Computed values

crystal	symmetry	system	method	remark	result	lab value
monoclinic lithium metaborate	-	-1% biaxial strain in the (001) plane	PBEsol	-	volume 9.3 Å³ per atom	unstrained LiBO2 (P21/c): volume 9.26 Å³/atom (diffraction)
GeTe	-	sheet	PBE	-	electron affinity 3.36 eV	-
PbSnS2	Imma	-	PBE	-	energy of formation -0.54 eV per atom	-
TiHfSr2O6	P4/m	-	r2SCAN	-	hole mass (harmonic mean over directions) 1.244 m_e	-
Sn2HgSeTe2	P-3m1	-	PBE	-	energy of formation -0.23 eV per atom	-
PtTaS3Se	-	two-dimensional crystal	PBEsol	-	calculated band gap 0.00 eV	-
CuB2I8	P-3m1	-	PBEsol+D3(BJ)	-	density of states within about 0.4 eV of the Fermi level 0.450 states/eV per atom	-
TaMoSe4	P-6m2	-	PBE+D3(BJ)	-	density 8.007 g/cm³; mean distance to the nearest neighbour 2.560 Å; lattice constant a 3.352 Å; lattice constant c 12.64 Å; mean distance from the Ta site to its 6 nearest neighbours 2.580 Å	-
carbon dioxide	P6422	-	HSE06@PBE	-	calculated band gap 8.68 eV	-
ScPO4	I-4	-	PBE+D3(BJ)-ATM	without LO-TO splitting	top optical phonon 1038 cm⁻¹	-
Al2GaScO6	P-3m1	-	PBEsol	-	volume 9.9 Å³ per atom	-
AlAuTe2	P-6m2	-	PBE+D3(BJ)	-	density 6.257 g/cm³; mean distance to the nearest neighbour 2.682 Å; lattice constant a 4.538 Å; lattice constant c 21.39 Å; mean distance from the Al site to its first shell of neighbours 2.732 Å	-
ordered In0.2Ga0.8P	I-4m2	-	PBEsol	-	mean electron mass 0.16 electron masses	-
MoW2Sn2S10	-	two-dimensional crystal	optB88-vdW	-	work function 6.15 eV	-
Cd2MgS3	P63mc	-1% biaxial strain in the (10-10) plane	HSE06@PBE	-	calculated smallest direct gap 2.502 eV	-
Ti6CN5	C2/m	-	PBE	-	density of states within about 0.4 eV of the Fermi level 0.391 states/eV per atom	-
Pd2EuSi2	I4/mmm	-	PBEsol	-	largest spin moment on one atom 6.415 μB	-
ordered MgS0.2Te0.8	R3m	-	MACE-MPA-0 (machine-learned potential)	-	bulk modulus 41 GPa	-
Ru4Mn2MoZr	R-3m	+1.5% biaxial strain in the (0001) plane	PBEsol	-	density of states within about 0.2 eV of the Fermi level 0.727 states/eV per atom; spin polarisation near the Fermi level 62.07 %; largest spin moment on one atom 3.301 μB; energy relative to the unstrained cell 7.664 meV/atom; mean in-plane stress, positive in tension 5.949 GPa	-
hcp ruthenium metal	P63/mmc	-	MACE-MPA-0 (machine-learned potential)	-	lowest optical phonon at the zone centre (negative if imaginary) 180.2 cm⁻¹	-
ordered Ge0.625Si0.375	P3m1	-	LDA	-	lowest optical phonon at the zone centre (negative if imaginary) 55.76 cm⁻¹	-
NbTaO5	Pm	-2.25% uniaxial strain along [100]	PBEsol	-	calculated band gap 1.85 eV	-
AlGa7P3As5	Cm	+1.6% biaxial strain in the (001) plane	PET-OMAD-S+D3(BJ) (machine-learned potential)	-	volume 21.5 Å³ per atom	-
ordered Ga0.5Al0.5N	P3m1	-2.4% biaxial strain in the (11-20) plane	r2SCAN	without LO-TO splitting	top optical phonon 820 cm⁻¹	-